Q: What does r²SCAN+U give for AgNi(CO3)2 (C2/c)?
A: The B/G ratio is 2.94, the longitudinal wave velocity is 5.86 km/s, the transverse acoustic velocity is 2.84 km/s, the average sound speed v<sub>avg</sub> is 3.19 km/s, the Debye characteristic temperature is 433 K and the minimum lattice contribution to the thermal conductivity is 1.3 W/(m K).

Q: What does DFT-r2SCAN give for LaAuGa<sub>2</sub> intermetallic (Cmcm, No. 63) (remark: metallic, and in good metals electrons carry most of the heat)?
A: The B/G ratio is 2.12, the longitudinal wave velocity is 4.00 km/s, the transverse acoustic velocity is 2.15 km/s, the average sound speed v<sub>avg</sub> is 2.41 km/s, the Debye characteristic temperature is 255 K and the minimum lattice contribution to the thermal conductivity is 0.59 W/(m K).

Task: estimate the DFT-r2SCAN result for Zr<sub>2</sub>WMn<sub>3</sub> intermetallic (R-3m, No. 166) (remark: metallic, and in good metals electrons carry most of the heat).
Answer: B/G ratio 1.88, longitudinal wave velocity 5.14 km/s, transverse acoustic velocity 2.87 km/s, average sound speed v<sub>avg</sub> 3.19 km/s, Debye characteristic temperature 377 K and minimum lattice contribution to the thermal conductivity 0.95 W/(m K)

Q: What does r²SCAN+rVV10 give for yttrium tungsten telluride (Y<sub>6</sub>WTe<sub>2</sub>) (P-62m, No. 189) (remark: metallic, and in good metals electrons carry most of the heat)?
A: The B/G ratio is 1.74, the longitudinal wave velocity is 4.03 km/s, the transverse acoustic velocity is 2.30 km/s, the average sound speed v<sub>avg</sub> is 2.56 km/s, the Debye characteristic temperature is 252 K and the minimum lattice contribution to the thermal conductivity is 0.52 W/(m K).

Q: What does DFT-r2SCAN give for Sc<sub>2</sub>Zr<sub>3</sub>Ni<sub>2</sub> intermetallic (C2/m, No. 12) (remark: metallic, and in good metals electrons carry most of the heat)?
A: The B/G ratio is 2.72, the longitudinal wave velocity is 4.92 km/s, the transverse acoustic velocity is 2.44 km/s, the average sound speed v<sub>avg</sub> is 2.74 km/s, the Debye characteristic temperature is 302 K and the minimum lattice contribution to the thermal conductivity is 0.75 W/(m K).

Q: What does DFT-r2SCAN give for Y<sub>2</sub>HfFe<sub>9</sub> intermetallic (R-3m, No. 166) (remark: metallic, and in good metals electrons carry most of the heat)?
A: The B/G ratio is 2.21, the longitudinal wave velocity is 4.93 km/s, the transverse acoustic velocity is 2.62 km/s, the average sound speed v<sub>avg</sub> is 2.93 km/s, the Debye characteristic temperature is 352 K and the minimum lattice contribution to the thermal conductivity is 0.92 W/(m K).

Q: What does r²SCAN+rVV10 give for potassium silver phosphide (K<sub>2</sub>AgP) (Cmcm, No. 63)?
A: The B/G ratio is 1.95, the longitudinal wave velocity is 3.75 km/s, the transverse acoustic velocity is 2.07 km/s, the average sound speed v<sub>avg</sub> is 2.30 km/s, the Debye characteristic temperature is 227 K and the minimum lattice contribution to the thermal conductivity is 0.48 W/(m K).

Task: estimate the DFT-r2SCAN result for Rh<sub>2</sub>InAl intermetallic (P4/mmm, No. 123) (remark: metallic, and in good metals electrons carry most of the heat).
Answer: B/G ratio 2.27, longitudinal wave velocity 5.56 km/s, transverse acoustic velocity 2.93 km/s, average sound speed v<sub>avg</sub> 3.27 km/s, Debye characteristic temperature 396 K and minimum lattice contribution to the thermal conductivity 1.1 W/(m K)

Task: estimate the DFT-r2SCAN result for CaY<sub>2</sub>Mg<sub>3</sub> intermetallic (P4/mmm, No. 123) (remark: metallic, and in good metals electrons carry most of the heat).
Answer: B/G ratio 1.60, longitudinal wave velocity 4.93 km/s, transverse acoustic velocity 2.87 km/s, average sound speed v<sub>avg</sub> 3.19 km/s, Debye characteristic temperature 309 K and minimum lattice contribution to the thermal conductivity 0.63 W/(m K)

Task: estimate the DFT-r2SCAN result for SrScF5 (Immm).
Answer: B/G ratio 2.59, longitudinal wave velocity 5.76 km/s, transverse acoustic velocity 2.91 km/s, average sound speed v<sub>avg</sub> 3.26 km/s, Debye characteristic temperature 374 K and minimum lattice contribution to the thermal conductivity 0.96 W/(m K)

Task: estimate the DFT-r2SCAN result for YbMoO<sub>4</sub>Cl (P-1, No. 2).
Answer: B/G ratio 2.44, longitudinal wave velocity 4.46 km/s, transverse acoustic velocity 2.30 km/s, average sound speed v<sub>avg</sub> 2.57 km/s, Debye characteristic temperature 298 K and minimum lattice contribution to the thermal conductivity 0.76 W/(m K)

Q: What does DFT-r2SCAN give for calcium ruthenium oxide (Ca<sub>2</sub>RuO<sub>4</sub>) (I4/mmm, No. 139) (remark: metallic, and in good metals electrons carry most of the heat)?
A: The B/G ratio is 2.08, the longitudinal wave velocity is 7.56 km/s, the transverse acoustic velocity is 4.09 km/s, the average sound speed v<sub>avg</sub> is 4.57 km/s, the Debye characteristic temperature is 584 K and the minimum lattice contribution to the thermal conductivity is 1.6 W/(m K).
When Ca2RuO4 (orthorhombic S-Pbca layered perovskite) is measured, the Debye temperature is 400 K (single crystal, calorimetric, relaxation calorimetry).

Q: What does DFT-r2SCAN give for Ba3CrO6 (Cmc21)?
A: The B/G ratio is 2.37, the longitudinal wave velocity is 3.54 km/s, the transverse acoustic velocity is 1.84 km/s, the average sound speed v<sub>avg</sub> is 2.06 km/s, the Debye characteristic temperature is 225 K and the minimum lattice contribution to the thermal conductivity is 0.54 W/(m K).

Q: What does r²SCAN+U give for 4H-BaMnO3 (P63/mmc)?
A: The B/G ratio is 1.60, the longitudinal wave velocity is 6.23 km/s, the transverse acoustic velocity is 3.64 km/s, the average sound speed v<sub>avg</sub> is 4.03 km/s, the Debye characteristic temperature is 514 K and the minimum lattice contribution to the thermal conductivity is 1.4 W/(m K).
As measured, BaMnO3 (15R hexagonal perovskite, R-3m) has a Debye temperature of 358 K (ceramic, calorimetric, relaxation calorimetry).

Q: What does DFT-r2SCAN give for CuSc2SbO6 (R3)?
A: The B/G ratio is 2.66, the longitudinal wave velocity is 6.46 km/s, the transverse acoustic velocity is 3.23 km/s, the average sound speed v<sub>avg</sub> is 3.63 km/s, the Debye characteristic temperature is 472 K and the minimum lattice contribution to the thermal conductivity is 1.4 W/(m K).

Task: estimate the DFT-r2SCAN result for Cu9In4 (P-43m) (remark: metallic, and in good metals electrons carry most of the heat).
Answer: B/G ratio 2.22, longitudinal wave velocity 4.61 km/s, transverse acoustic velocity 2.45 km/s, average sound speed v<sub>avg</sub> 2.73 km/s, Debye characteristic temperature 334 K and minimum lattice contribution to the thermal conductivity 0.89 W/(m K)

Task: estimate the DFT-r2SCAN result for cobalt tin selenide (Co<sub>3</sub>Sn<sub>2</sub>Se<sub>2</sub>) (R-3m, No. 166) (remark: metallic, and in good metals electrons carry most of the heat).
Answer: B/G ratio 1.95, longitudinal wave velocity 4.59 km/s, transverse acoustic velocity 2.53 km/s, average sound speed v<sub>avg</sub> 2.82 km/s, Debye characteristic temperature 330 K and minimum lattice contribution to the thermal conductivity 0.83 W/(m K)

Task: estimate the DFT-r2SCAN result for La3YN4 (P2/c).
Answer: B/G ratio 2.02, longitudinal wave velocity 5.80 km/s, transverse acoustic velocity 3.17 km/s, average sound speed v<sub>avg</sub> 3.53 km/s, Debye characteristic temperature 404 K and minimum lattice contribution to the thermal conductivity 1.0 W/(m K)

Q: What does DFT-r2SCAN give for samarium iridium boride (SmIr<sub>2</sub>B<sub>2</sub>) (Fddd, No. 70) (remark: metallic, and in good metals electrons carry most of the heat)?
A: The B/G ratio is 3.90, the longitudinal wave velocity is 4.72 km/s, the transverse acoustic velocity is 2.06 km/s, the average sound speed v<sub>avg</sub> is 2.33 km/s, the Debye characteristic temperature is 283 K and the minimum lattice contribution to the thermal conductivity is 0.82 W/(m K).

Q: What does DFT-r2SCAN give for AgIn(BF<sub>4</sub>)<sub>2</sub> (P-3, No. 147)?
A: The B/G ratio is 3.16, the longitudinal wave velocity is 2.14 km/s, the transverse acoustic velocity is 1.01 km/s, the average sound speed v<sub>avg</sub> is 1.14 km/s, the Debye characteristic temperature is 137 K and the minimum lattice contribution to the thermal conductivity is 0.38 W/(m K).

Q: What does r²SCAN+rVV10 give for SmSI (R-3m, No. 166)?
A: The B/G ratio is 2.34, the longitudinal wave velocity is 2.78 km/s, the transverse acoustic velocity is 1.45 km/s, the average sound speed v<sub>avg</sub> is 1.62 km/s, the Debye characteristic temperature is 151 K and the minimum lattice contribution to the thermal conductivity is 0.31 W/(m K).

Task: estimate the DFT-r2SCAN result for barium magnesium silicide (BaMgSi) (P4/nmm, No. 129) (remark: metallic, and in good metals electrons carry most of the heat).
Answer: B/G ratio 1.42, longitudinal wave velocity 4.35 km/s, transverse acoustic velocity 2.63 km/s, average sound speed v<sub>avg</sub> 2.90 km/s, Debye characteristic temperature 283 K and minimum lattice contribution to the thermal conductivity 0.57 W/(m K)

Q: What does DFT-r2SCAN give for NbW<sub>2</sub> intermetallic (Fmmm, No. 69) (remark: metallic, and in good metals electrons carry most of the heat)?
A: The B/G ratio is 2.37, the longitudinal wave velocity is 5.19 km/s, the transverse acoustic velocity is 2.70 km/s, the average sound speed v<sub>avg</sub> is 3.02 km/s, the Debye characteristic temperature is 353 K and the minimum lattice contribution to the thermal conductivity is 0.91 W/(m K).

Q: What does r²SCAN+rVV10 give for Pd<sub>2</sub>Bi<sub>3</sub> intermetallic (R-3c, No. 167) (remark: metallic, and in good metals electrons carry most of the heat)?
A: The B/G ratio is 11.4, the longitudinal wave velocity is 2.90 km/s, the transverse acoustic velocity is 0.81 km/s, the average sound speed v<sub>avg</sub> is 0.93 km/s, the Debye characteristic temperature is 94 K and the minimum lattice contribution to the thermal conductivity is 0.29 W/(m K).